Computed values

L12 Fe3Pt (Pm-3m) by SevenNet-0 (machine-learned potential) → bulk modulus 157 GPa
lanthanum yttrium sulfide (LaYS$_3$) (P3m1) by GGA-PBEsol → bulk modulus 66 GPa
titanium(IV) sulfide (TiS$_2$) (P-3m1), same cell size and shape as HfS$_2$ by LDA → bulk modulus 16 GPa [measured: TiS2 (P-3m1): bulk modulus = 45.9 GPa (by x-ray diffraction under pressure)]
Ga3As2Sb (P3m1) by GGA-PBEsol → bulk modulus 61 GPa
Nb2SeTe3 (P3m1) by rev-vdW-DF2 → bulk modulus 38 GPa
Tl (P63/mmc) by revPBE+D3(BJ) → bulk modulus 31 GPa [measured: bulk modulus = 35.9 GPa (300 K)]
molybdenum (Mo) by GGA-PBEsol → bulk modulus 280 GPa [measured: bulk modulus = 273 GPa (bcc, 298 K)]
zirconium germanate (ZrGeO$_4$) (Cmmm) by PET-OMAD-S (machine-learned potential) → bulk modulus 215 GPa [measured: ZrGeO4 (I41/a): bulk modulus = 238 GPa]
Pb2ScNbO6 (Amm2) by MACE-MPA-0 (machine-learned potential) → bulk modulus 93 GPa
MnZn$_6$ (Cmmm) by PET-OMat-S (machine-learned potential) → bulk modulus 74 GPa
Pt$_2$Pd$_2$GeSi$_3$ (Pm) by MACE-MPA-0 (machine-learned potential) → bulk modulus 151 GPa
TiVSiGe (Pm) by PET-MAD-S 1.6 (machine-learned potential) → bulk modulus 132 GPa
RbInS$_2$ (I4/mcm) by GGA-PBEsol → bulk modulus 25 GPa
RbSn$_2$N$_3$O$_{12}$ (R-3) by MACE-MPA-0 (machine-learned potential) → bulk modulus 80 GPa
Y$_3$Sc$_4$GaN$_8$ (Pmmm) by PET-OMat-S (machine-learned potential) → bulk modulus 172 GPa
Co2Si (Fm-3m) by SevenNet-l3i5 (machine-learned potential) → bulk modulus 189 GPa
ZrCoP (F-43m) by GGA-PBE → bulk modulus 167 GPa
NaAg$_2$PS$_4$ (I-42m) by SevenNet-l3i5 (machine-learned potential) → bulk modulus 38 GPa
cobalt disilicide (CoSi$_2$) (I4/mmm) by r²SCAN → bulk modulus 189 GPa [measured: CoSi2 (Fm-3m): bulk modulus = 158 GPa (298 K, 660 A film on Si(100), from fitted C11 and C12, Brillouin scattering)]
YScN$_2$ (Imma) by PET-OMat-S (machine-learned potential) → bulk modulus 170 GPa
GeSn2N4 (I-42d) by PET-MAD-S 1.6 (machine-learned potential) → bulk modulus 111 GPa
cubic sodium antimonide by PET-OMAD-S (machine-learned potential) → bulk modulus 22 GPa
MgHgSe$_2$ (P-4m2) by LDA → bulk modulus 56 GPa
MnZrO$_3$ (R3c) by rigid-ion Morse (force field) (remark: not the ground state) → bulk modulus 177 GPa